## omeiite (OsAs2)
PET-MAD-S 1.6 (machine-learned potential) results
volume per atom: 17.2 A^3/atom
measured: volume = 16.66 Å³/atom (298 K, diffraction)

## CoPdNi2Si8 (Cm)
SCAN results
density of electronic states g(E) within roughly 0.4 eV on either side of the Fermi level: 0.193 states/eV per atom

## ordered Mg0.5Cd0.5Se0.75Te0.25 (P3m1)
LDA results
volume per atom: 28.4 A^3/atom

## Ti2NbTa2C5 (C2/m)
GGA-PBE results
unit-cell edge length a: 10.38 Å
b-axis lattice constant: 3.135 Å
unit-cell edge length c: 7.665 Å
volumetric mass density: 9.347 g/cc
average nearest-neighbor distance: 2.183 Å
β (conventional cell): 119.6 degrees

## MoN (P6_3mc)
GGA-PBE results
volume per atom: 11.9 A^3/atom

## VHfCN (P4/mmm), on the lattice of TiHfCN
RPBE results
remark: doubtful
magnetic moment: 0.34 Bohr magnetons per atom

## ordered Hf0.5Zr0.5N (P-6m2)
revPBE results
remark: doubtful: it includes the strain energy of another functional's geometry
formation energy: -1.74 eV atom⁻¹

## SiC (P-6m2)
SCAN results
calculated lowest direct band-gap energy E_dir: 2.449 eV
measured: SiC (cubic, F-43m): smallest direct gap = 6.0 eV (300 K)

## CaCu5-type LaCo5, -2% biaxial strain in the (0001) plane
GGA-PBEsol results
unit-cell edge length a: 4.844 Å
unit-cell edge length c: 3.996 Å
volumetric mass density: 8.867 g/cc
average nearest-neighbor distance: 2.490 Å
minimum first-shell distance around La: 2.797 Å
first-shell La bond distance (max.): 3.140 Å
measured: unstrained LaCo5 (CaCu5 type, P6/mmm): a = 5.105, c = 3.996 Å, density = 8 g/cm³

## Li2TaVO6 (R3)
GGA-PBE results
formation energy: -2.63 eV atom⁻¹

## CaSO4 (F-43m), -0.5% uniaxial strain along [001]
GGA-PBEsol results
remark: doubtful: differences from other cells or methods may come from unequal k-meshes, smearings or other settings; without LO-TO splitting
top zone-centre optical mode: 1081 cm-1
measured: unstrained CaSO4 (Cmcm): highest zone-centre phonon = 1160 cm⁻¹ (Raman)

## TaRuCoAl (P4mm)
PET-OMAD-S (machine-learned potential) results
remark: without LO-TO splitting
top zone-centre optical mode: 379 cm-1

## RuRhCo2 (C2/m), +2% biaxial strain in the (100) plane
PET-OMat-S (machine-learned potential) results
volume per atom: 12.9 A^3/atom

## cubic double perovskite Ba2YNbO6, -0.75% uniaxial strain along [111]
GGA-PBE results
wavenumber of the lowest-lying optical phonon at the Brillouin zone centre (negative if imaginary): -90.11 cm-1
mean electronic dielectric constant ε∞: 4.801
n_avg (long-wavelength limit, mean over directions): 2.191
birefringence n∥ − n⊥ relative to the optic axis: -0.002

## Cd6Se5Te (R3)
MACE-MPA-0 (machine-learned potential) results
formation energy: -0.61 eV atom⁻¹

## YInN2 (R-3m)
GGA-PBEsol results
electron effective mass: 0.18 m_e

## ordered InSe0.5S0.5 (Pm), -1.2% biaxial strain in the (001) plane
HSE06@PBE results
calculated lowest direct band-gap energy E_dir: 1.389 eV

## Li3As (P63/mmc)
GGA-PBEsol results
single-crystal elastic constant C33: 90.36 GPa
single-crystal elastic constant C44: 22.80 GPa
Poisson's ratio νH in the Hill approximation: 0.159
vL (polycrystal): 5.655 km/s
polycrystalline transverse sound velocity: 3.600 km/s
θD^el: 467.7 K

## ScPb2NbO6 (Amm2), +2% biaxial strain in the (001) plane
LAK results
volume per atom: 14.9 A^3/atom

## AgAuPd2In8 (P422)
PET-OMat-S (machine-learned potential) results
wavenumber of the lowest-lying optical phonon at the Brillouin zone centre (negative if imaginary): 27.93 cm-1

## ordered Mg0.25Cd0.5Zn0.25S (P3m1), +0.5% biaxial strain in the (0001) plane
GGA-PBEsol results
wavenumber of the lowest-lying optical phonon at the Brillouin zone centre (negative if imaginary): 33.70 cm-1
mean electronic dielectric constant ε∞: 5.597
n_avg (long-wavelength limit, mean over directions): 2.366

## ordered Cd2Sn0.5Si0.5O4 (P2/m)
MACE-MPA-0 (machine-learned potential) results
formation energy: -1.61 eV atom⁻¹

## La2ScInO6 (P2_1/c), +1.2% biaxial strain in the (001) plane
GGA-PBEsol results
first-shell In bond distance (max.): 2.201 Å
strain perpendicular to the (001) plane: -1.121 %

## Sc2V2PtCu (P4/mmm), at 8 GPa
GGA-PBEsol results
density of electronic states g(E) within roughly 0.2 eV on either side of the Fermi level: 0.884 states/eV per atom

## CoRu2Ni (P3m1)
r²SCAN results
remark: doubtful: it includes the strain energy of another functional's geometry
formation energy: 0.14 eV atom⁻¹

## Y3Sc4InN8 (Pm), at 1.5 GPa
GGA-PBEsol results
calculated lowest direct band-gap energy E_dir: 0.426 eV

## Sr2TiRuO6 (I4/m), on the lattice of Sr2HfRuO6
r²SCAN results
magnetic moment: 0.20 Bohr magnetons per atom

## ordered SrZr0.5Ti0.5O3 (Amm2), at 4 GPa
rigid-ion Morse (force field) results
remark: doubtful
volume per atom: 13.0 A^3/atom

## NaICl2 (R-3m)
PBEsol+D3(BJ) results
electron effective mass: 0.87 m_e

## GaScAl2O6 (R3), -0.75% biaxial strain in the (0001) plane
AM05 results
calculated electronic band gap: 4.88 eV

## Hf2ZrTi2N5 (R3m), +1.5% biaxial strain in the (0001) plane, other dimensions held
LDA results
density of electronic states g(E) within roughly 0.2 eV on either side of the Fermi level: 0.349 states/eV per atom
E_strained − E_unstrained: 9.681 meV per atom
mean biaxial stress (tension positive): 9.609 GPa

## TiS3 (P21/m), -0.75% biaxial strain in the (001) plane
PBE+D3(BJ) results
unit-cell edge length a: 4.861 Å
b-axis lattice constant: 3.350 Å
unit-cell edge length c: 8.693 Å
volumetric mass density: 3.406 g/cc
average nearest-neighbor distance: 2.246 Å
minimum first-shell distance around Ti: 2.448 Å
measured: TiS3 (P21/m): a = 4.968, b = 3.401, c = 8.81 Å (295 K, powder X-ray diffraction, on the paper's own axes); unstrained TiS3 (P21/m): density = 3.25 g/cm³ (x-ray)